First-principles data

| Crystal | Symmetry | System | Theory | Result | observed |
|---|---|---|---|---|---|
| chalcopyrite silver aluminum disulfide | - | shear strain of +1.5% between the [110] and [001] directions | DD-RSH-CAM | computed Eg^dir 3.693 eV | unstrained AgAlS2 (I-42d): band gap 3.13 eV (single crystal, room-temperature gap) |
| NiAgPd2Al2 | P3m1 | - | SCAN+rVV10 | computed bandgap 0.00 eV | - |